First-principles data

## orthorhombic Co1 Lu4 Sn8 (space group Pmm2)
GGA-PBEsol results
density of states within about 0.4 eV of the Fermi energy: 0.495 states/eV per atom

## monoclinic As3 Nb4 P5 Ta4 (space group Pm), +1.6% [100] uniaxial strain, lateral dimensions fixed
r²SCAN+rVV10 results
density of states within about 0.4 eV of the Fermi energy: 0.208 states/eV per atom

## trigonal C4 Ge4 Pb1 Si7 (space group P3m1), at a pressure of 7.5 GPa
GFN1-xTB (tight binding) results
density of states within about 0.4 eV of the Fermi energy: 0.278 states/eV per atom

## trigonal Al2 C4 Ta3 Ti3 (space group P-3m1)
GGA-PBEsol results
density of states within about 0.4 eV of the Fermi energy: 0.312 states/eV per atom

## rhombohedral Co1 Fe8 Mn3 (space group R32), uniaxially strained by -1.5% along [1-100]
GGA-PBEsol results
density of states within about 0.4 eV of the Fermi energy: 1.269 states/eV per atom
total energy per atom referenced to zero strain: 3.505 meV per atom
applied uniaxial stress (σ > 0 for tension): -7.584 GPa

## monoclinic As3 Ga4 P5 Sb4 (space group Cm)
GGA-PBEsol results
density of states within about 0.4 eV of the Fermi energy: 0.191 states/eV per atom

## fct CoPt, AFM, alternating (110) planes
GGA-PBE results
density of states within about 0.4 eV of the Fermi energy: 2.058 states/eV per atom
largest local spin magnetic moment μ_spin: 1.424 Bohr magnetons
ħω_p (directional average): 5.276 eV
Drude plasma frequency for light polarized in the basal plane: 5.313 eV
ωp ∥ c: 5.201 eV
direction-averaged resistivity scaling figure of merit (ρ0λ): 5.130 10⁻¹⁶ Ω m²
measured: CoPt (P4/mmm): ordered moment 1.7 μB (for Co, on a powder)

## Ga5AlN5P (space group P3m1), at 8 GPa
PBEsol+D3(BJ) results
density of states within about 0.4 eV of the Fermi energy: 0.055 states/eV per atom

## orthorhombic Ge1 Ni2 (space group Pnma), -2% biaxial strain parallel to (100)
r2SCAN meta-GGA results
density of states within about 0.4 eV of the Fermi energy: 0.426 states/eV per atom

## monoclinic Mo2 S5 Se3 Ta2 (space group Pm), shear strain of +4.5% between the [100] and [010] directions
PBE+D3(BJ) results
remark: doubtful
density of states within about 0.4 eV of the Fermi energy: 0.466 states/eV per atom

## PdSe2 (space group Pa-3), -0.75% biaxial strain in the (110) plane
TPSS results
density of states within about 0.4 eV of the Fermi energy: 0.583 states/eV per atom

## tetragonal Al12 Mo1 Ti2 W1 (space group I4/mmm), at a pressure of 6 GPa
GGA-PBE results
density of states within about 0.4 eV of the Fermi energy: 0.314 states/eV per atom

## monoclinic Al2 Nb1 Se8 Ta1 (space group C2/m), in the unit cell of V2TaNbSe8
GGA-PBEsol results
density of states within about 0.4 eV of the Fermi energy: 0.285 states/eV per atom

## monoclinic Hf2 N6 Nb1 Ti3 (space group C2/m), -2% biaxial strain parallel to (001)
GGA-PBEsol results
density of states within about 0.4 eV of the Fermi energy: 0.384 states/eV per atom
total energy per atom referenced to zero strain: 17.76 meV per atom
direction-averaged in-plane stress σip (positive for tension): -14.13 GPa

## hexagonal Re1 Se8 W3 (space group P-6m2)
DFT-LDA results
remark: doubtful: the average over energy may be far from the value at the Fermi level itself, and can even change the other way
density of states within about 0.4 eV of the Fermi energy: 0.248 states/eV per atom

## trigonal S5 Se3 Sn1 Ta1 W2 (space group P3m1), +2.4% biaxial strain parallel to (0001)
vdW-DF-cx results
remark: doubtful: the result may owe much to the strain of another method's geometry
density of states within about 0.4 eV of the Fermi energy: 0.313 states/eV per atom

## orthorhombic In1 Na1 S1 (space group Pma2)
rVV10 results
density of states within about 0.4 eV of the Fermi energy: 0.144 states/eV per atom

## tetragonal Cd1 O3 Pb1 Zn1 (space group P4mm), at a pressure of 3 GPa
rev-vdW-DF2 results
density of states within about 0.4 eV of the Fermi energy: 0.080 states/eV per atom

## trigonal Cr1 Mo2 N6 Ta3 (space group P3m1)
LAK results
density of states within about 0.4 eV of the Fermi energy: 0.420 states/eV per atom

## TiTa5Al2C4 (space group P3m1), -2.4% uniaxial strain along [11-20], other dimensions held
GGA-PBE results
density of states within about 0.4 eV of the Fermi energy: 0.271 states/eV per atom

## trigonal As1 Ga6 N3 P2 (space group P3m1)
GGA-PBEsol results
density of states within about 0.4 eV of the Fermi energy: 0.082 states/eV per atom

## tetragonal Nb3 P1 (space group I-42m), at a pressure of 20 GPa
r2SCAN meta-GGA results
remark: doubtful: the average over energy may be far from the value at the Fermi level itself, and can even change the other way
density of states within about 0.4 eV of the Fermi energy: 0.744 states/eV per atom

## cubic Ga2 Li1 Pd1 (space group Pm-3m)
SCAN results
density of states within about 0.4 eV of the Fermi energy: 0.289 states/eV per atom

## trigonal Co10 Fe3 Pt1 (space group P3m1), -2% biaxial strain parallel to (0001)
GGA-PBEsol results
density of states within about 0.4 eV of the Fermi energy: 1.173 states/eV per atom
spin polarisation in the vicinity of the Fermi level: -28.97 %
largest local spin magnetic moment μ_spin: 2.129 Bohr magnetons
total energy per atom referenced to zero strain: 14.19 meV per atom
direction-averaged in-plane stress σip (positive for tension): -10.81 GPa